According to PBEsol, Co2NiAl5 (space group R-3m) (at 3 GPa) has a volume of 13.2 Å³ per atom.
According to PBEsol, Co3Fe4 (space group I4/mmm, No. 139) (at 4 GPa) has a change in volume of -1.767 %.
According to PBEsol, AlBa3GeSn2 (space group Imm2, No. 44) (uniaxial strain ∥ [100]: -3%) has a density of states within about 0.2 eV of the Fermi level of 0.528 states/eV per atom, an energy relative to the unstrained cell of 6.167 meV/atom and a uniaxial stress, positive in tension of -1.933 GPa.
At the HSE06 level, NiPt2Zr3 (space group P2_1/m, No. 11) shows a volume of 18.2 Å³ per atom.
At the r2SCAN level, AsTiV (space group P-62m, No. 189) (constrained to the TiCrAs lattice) shows a density of states within about 0.2 eV of the Fermi level of 0.329 states/eV per atom, a spin polarisation near the Fermi level of -28.52 % and a largest spin moment on one atom of 1.366 μB.
According to r2SCAN, AuC2GeMo4 (space group P-6m2, No. 187) (uniaxial strain ∥ [11-20]: -0.8%) has a volume of 13.6 Å³ per atom.
At the PBEsol level, In6S7 (space group P2_1/m, No. 11) (biaxial ε∥ = -0.75%, (001) plane) shows a volume of 22.4 Å³ per atom. In experiments on unstrained In6S7 (P21/m), the volume is 22.86 Å³/atom (diffraction).
According to LDA, Ca2Au3As4 (space group P4mm) has a computed band gap of 0.00 eV.